Benchmark for rhombohedral KNbO3 (R3m)

### Highest zone-center phonon (calculated without LO-TO splitting)
| source | value | notes |
|---|---|---|
| SevenNet-0 (machine-learned potential) | 572.6 cm⁻¹ | calculated |
| r2SCAN+D3(BJ)-ATM | 589.1 cm⁻¹ | calculated |
| SevenNet-l3i5 (machine-learned potential) | 583.1 cm⁻¹ | calculated |
| PBEsol | 567.6 cm⁻¹ | calculated |
| LDA | 562 cm⁻¹ | calculated |
| MACE-MPA-0 (machine-learned potential) | 571.7 cm⁻¹ | calculated |
| HSE06 | 616.1 cm⁻¹ | calculated |
| PW91 | 576.2 cm⁻¹ | calculated |
| r²SCAN | 591.4 cm⁻¹ | calculated |
| PET-OMAD-S (machine-learned potential) | 554.5 cm⁻¹ | calculated |
| PET-MAD-S 1.6 (machine-learned potential) | 568.5 cm⁻¹ | calculated |
| PBE | 586 cm⁻¹ | calculated |
| PET-OMAD-S+D3(BJ) (machine-learned potential) | 550.2 cm⁻¹ | calculated |
| HSE12 | 619.5 cm⁻¹ | calculated |
| expt. | 600 cm⁻¹ | A1(TO) frequency |